| Formula | Symmetry | System | observed | Theory | Calculated band gap [eV] |
|---|---|---|---|---|---|
| SrFCl | P4/nmm | on the lattice of SrFBr | - | WC | 5.13 |
| TiSiO4 (titanium orthosilicate) | P-421m, No. 113 | - | - | r²SCANh | 2.95 |
| β-tridymite SiO2 | P63/mmc | -2.4% biaxial strain in the (0001) plane | unstrained SiO2 (amorphous): band gap 8.9 eV (approximate) | PBE0@PBE | 7.81 |
| ordered Mg0.25Zn0.75O | P3m1, No. 156 | - | Mg0.25Zn0.75O (alloy, P63mc): band gap 3.83 eV (film, optical absorption) | PBE0@PBE | 3.56 |